{"formula": "PtNiRu2", "sg": "P4/mmm", "xc": "r2SCAN", "a-axis lattice constant [Å]": 3.722, "unit cell dimension c [Å]": 3.837, "D_calc [g/cc]": 14.24, "avg. NN distance r_NN [Å]": 2.632, "mean separation ⟨d⟩ between ruthenium and its 12 closest neighbors [Å]": 2.659}
{"formula": "CaZr2Ir2", "sg": "I4/mmm", "xc": "r2SCAN", "a-axis lattice constant [Å]": 4.510, "unit cell dimension c [Å]": 11.02, "D_calc [g/cc]": 8.992, "avg. NN distance r_NN [Å]": 2.789}
{"formula": "W2Ni", "sg": "I4/mcm", "xc": "r2SCAN", "a-axis lattice constant [Å]": 5.965, "unit cell dimension c [Å]": 4.728, "D_calc [g/cc]": 16.83, "avg. NN distance r_NN [Å]": 2.481, "mean separation ⟨d⟩ between tungsten and its 15 closest neighbors [Å]": 2.886}
{"formula": "B4P3Sb", "sg": "Amm2", "case": "-0.75% uniaxial strain along [001]", "xc": "r2SCAN", "a-axis lattice constant [Å]": 3.336, "unit-cell parameter b [Å]": 6.694, "unit cell dimension c [Å]": 9.399, "D_calc [g/cc]": 4.082, "avg. NN distance r_NN [Å]": 1.988, "minimum distance from Sb to its nearest neighbors [Å]": 2.145}
{"formula": "SrScAgSe3", "sg": "Cmcm", "xc": "r2SCAN", "a-axis lattice constant [Å]": 4.082, "unit-cell parameter b [Å]": 13.64, "unit cell dimension c [Å]": 10.41, "D_calc [g/cc]": 5.472, "avg. NN distance r_NN [Å]": 2.694}
{"formula": "Na2TaBiO6", "sg": "R3", "case": "-0.8% biaxial strain in the (0001) plane", "xc": "r2SCAN", "a-axis lattice constant [Å]": 5.527, "unit cell dimension c [Å]": 13.93, "D_calc [g/cc]": 7.193, "avg. NN distance r_NN [Å]": 2.049, "minimum distance from Bi to its nearest neighbors [Å]": 2.066, "maximum distance from Bi to its first-shell neighbors [Å]": 2.103}
{"formula": "ordered In0.5Al0.5Se", "sg": "Cc", "xc": "r2SCAN", "a-axis lattice constant [Å]": 9.669, "unit-cell parameter b [Å]": 9.396, "unit cell dimension c [Å]": 6.456, "D_calc [g/cc]": 4.527, "avg. NN distance r_NN [Å]": 2.520, "angle β between the conventional lattice vectors a and c [°]": 131.4}
{"formula": "beta-ZrSi", "sg": "Cmcm", "case": "+2% biaxial strain in the (010) plane", "xc": "r2SCAN", "a-axis lattice constant [Å]": 3.845, "unit-cell parameter b [Å]": 9.865, "unit cell dimension c [Å]": 3.834, "D_calc [g/cc]": 5.448, "avg. NN distance r_NN [Å]": 2.602, "minimum distance from Si to its nearest neighbors [Å]": 2.462, "observed": "ZrSi (Cmcm): a = 3.752, b = 9.9, c = 3.749 Å (powder, Debye-Scherrer X-ray diffraction, on the paper's own axes); unstrained ZrSi (phase not stated): density = 5.56 g/cm³ (X-ray)"}